Computed values

Formula & Symmetry & System & Method & Remark & Volume [Å³/atom] & expt. \\
\hline
Ti₆Nb₂MoNi₃ & Cmmm & - & r²SCAN & - & 15.1 & - \\
ordered HgSn₀.₅Ge₀.₅As₀.₅P₁.₅ & P1 & - & PBEsol & - & 24.3 & - \\
Rb₂PbZnF₆ & Fm-3m & at p = 7.5 GPa & PBEsol & - & 15.7 & - \\
Ti₂Rh₂Co₃Ni & Fmmm & - & PBEsol & - & 12.0 & - \\
Sc2RuZn2 & I4/mmm & - & r2SCAN+SOC & - & 16.9 & - \\
LaGa₆AlN₈ & P-42m & - & PET-OMAD-S (machine-learned potential) & - & 12.3 & - \\
RhSn₂ & Fm-3m & - & PBEsol & - & 21.0 & RhSn2 (I4/mcm): volume = 19.25 Å³/atom (diffraction) \\
In3Ga3SbAs5 & Pmm2 & - & HISS+SOC & - & 26.0 & - \\
Ta₃Nb₄ & I4/mmm & under biaxial strain of -1.6% in the (001) plane & PET-OMAD-S (machine-learned potential) & - & 17.4 & - \\
ordered Mg₀.₂Cd₀.₄Hg₀.₄Te & Imm2 & - & LDA & - & 33.6 & - \\
PtSn & Pnma & - & MACE-MPA-0 (machine-learned potential) & - & 20.1 & PtSn (P63/mmc): volume = 19.78 Å³/atom (diffraction) \\
ScIn₂AuO₆ & P-1 & - & PBEsol & - & 12.1 & - \\
LiYSe₂ & I4₁/amd & - & r²SCAN & - & 23.4 & - \\
ScPt₂Ga & P6₃/mmc & - & PET-OMat-S (machine-learned potential) & - & 17.5 & - \\
Pt₃S₂Se₄ & P-3m1 & - & HSE06+D3(BJ) & doubtful: it relaxed to a cell whose proportions differ from the given one's by over 8% & 18.3 & - \\
ZrAuCuAl & F-43m & - & PBEsol & - & 16.4 & - \\
Mn₂CdSi & P4/mmm & - & PBEsol & - & 13.3 & - \\
SrMgAsI & R-3m & - & r2SCAN+D3(BJ) & - & 31.7 & - \\
Zn₃Al & C2/m & - & PBEsol & - & 14.8 & - \\
AgCuIn₂Se₄ & I-42m & - & WC & - & 25.7 & - \\
scheelite-type SrMoO4 & I41/a & - & r2SCAN+SOC & - & 14.6 & volume = 14.59 Å³/atom (diffraction) \\
MoCoAl₂ & P4/mmm & - & r²SCAN & not the ground state; doubtful & 13.4 & - \\
ordered SnPbS₁.₅Se₀.₅ & Cm & - & PBEsol & - & 25.3 & - \\
Al₂BAs₃ & Imm2 & under biaxial strain of -0.5% in the (100) plane & r²SCAN & - & 19.5 & - \\